{"formula": "InAl₃P₃Bi", "sg": "P3m1, no. 156", "xc": "GFN1-xTB (tight binding)", "volume [Å³/atom]": 25.9}
{"formula": "CaAgMgSi₂", "sg": "I4̄m2, no. 119", "xc": "rev-vdW-DF2", "volume [Å³/atom]": 19.7}
{"formula": "SrMg₂La", "sg": "P4/mmm, no. 123", "xc": "r²SCAN", "volume [Å³/atom]": 34.1}
{"formula": "CaCdZn₂S₄", "sg": "Amm2, no. 38", "case": "-1.5% strain applied along the [100] axis", "xc": "r²SCAN", "volume [Å³/atom]": 23.4}
{"formula": "PbGeO₄", "sg": "I4̄m2, no. 119", "xc": "GGA-PBEsol", "volume [Å³/atom]": 13.3}
{"formula": "wurtzite GaP", "sg": "P63mc", "case": "at 2 GPa", "xc": "WC", "volume [Å³/atom]": 20.0, "expt.": "GaP (F-43m) at ambient pressure: volume 20.24 Å³/atom (diffraction)"}
{"formula": "InGaTeS₂", "sg": "Cmc2₁, no. 36", "xc": "PBEsol+D3(BJ)", "volume [Å³/atom]": 23.6}
{"formula": "In₂Al₂As₃Sb", "sg": "R3m, no. 160", "case": "+2% strain applied along the [11̄00] axis", "xc": "HISS", "volume [Å³/atom]": 26.9}
{"formula": "NiAs-type NbS", "sg": "P63/mmc", "case": "+3% biaxial strain in the (10-10) plane", "xc": "LDA", "volume [Å³/atom]": 15.6, "expt.": "unstrained NbS (P63/mmc): volume 15.42 Å³/atom (diffraction)"}
{"formula": "MgCd₃Se₂Te₂", "sg": "Amm2, no. 38", "xc": "GGA-PBEsol", "volume [Å³/atom]": 30.7}
{"formula": "PbSi₄C", "sg": "Imm2, no. 44", "case": "-1.2% strain applied along the [010] axis", "xc": "GGA-PBEsol", "volume [Å³/atom]": 18.9}
{"formula": "NbTi₃Ge₂", "sg": "I4mm, no. 107", "xc": "vdW-DF3-opt2", "volume [Å³/atom]": 16.0}
{"formula": "CuCoS₂", "sg": "P2₁/m, no. 11", "xc": "PET-OMat-S+D3(BJ) (machine-learned potential)", "volume [Å³/atom]": 15.5}
{"formula": "TiPt₂", "sg": "Immm, no. 71", "xc": "HSE06", "volume [Å³/atom]": 15.1}
{"formula": "Ti2PtN", "sg": "R-3m", "xc": "PET-OMat-S (machine-learned potential)", "volume [Å³/atom]": 12.8}
{"formula": "HfTiSi", "sg": "I4/mmm, no. 139", "xc": "PET-MAD-S 1.6 (machine-learned potential)", "volume [Å³/atom]": 17.1}